We ran GGA-PBE on PtCo in R-3m (fixed RuCo cell) and found that its calculated band gap is 0.00 eV. In experiments on unstrained PtCo (P4/mmm), the band gap is 0 eV (metallic, no gap).

When TaNb5P6 in Imm2 is calculated with optB88-vdW, the calculated band gap is 0.00 eV.

We ran PET-OMAD-S (machine-learned potential) on CsAu3S2 in P-3m1 and found that its volume is 28.7 Å³/atom. As measured, CsAu3S2 (P-3m1) has a volume of 28.11 Å³/atom (diffraction).

We ran MACE-MPA-0+D3(BJ) (machine-learned potential) on Hg3AsSe4I in P6_3mc (+1.12% shear, axes [1-100] and [11-20]) and found that its energy relative to the unstrained cell is 0.179 meV/atom and its shear stress is 0.174 GPa.

We ran r²SCAN on GeZrO4 in Cmmm and found that its bulk modulus is 228 GPa. In the lab, GeZrO4 (I41/a) shows a bulk modulus of 238 GPa.

We ran LDA on InGa2As2Sb in P3m1 (+2% (10-10) biaxial strain, out-of-plane dimension fixed) (remark: doubtful) and found that its density of states within about 0.2 eV of the Fermi level is 0.032 states/eV per atom.

When Ta2Se5 in Cmmm is calculated with r²SCAN, the density of states within about 0.2 eV of the Fermi level is 0.570 states/eV per atom.

We ran GGA-PBEsol on KCu3MnS4 in P-43m and found that its volume is 20.4 Å³/atom.

When Ti2NbCN2 in P3m1 is calculated with AM05, the density of states within about 0.2 eV of the Fermi level is 0.389 states/eV per atom.

When ZrSiC2 in P3m1 is calculated with GGA-PBE (remark: doubtful), the mean electron mass is 0.50 m_e.

We ran LDA on NiCuAl6 in P-6m2 (external pressure of 3 GPa) and found that its change in volume is -2.755 %.

We ran r2SCAN+D3(BJ) on Pt3TeSSe4 in Cm and found that its lattice constant a is 12.34 Å, its lattice constant b is 3.752 Å, its lattice constant c is 8.412 Å, its density is 9.137 g/cm³, its mean distance to the nearest neighbour is 2.492 Å and its β of the conventional cell is 98.14 °.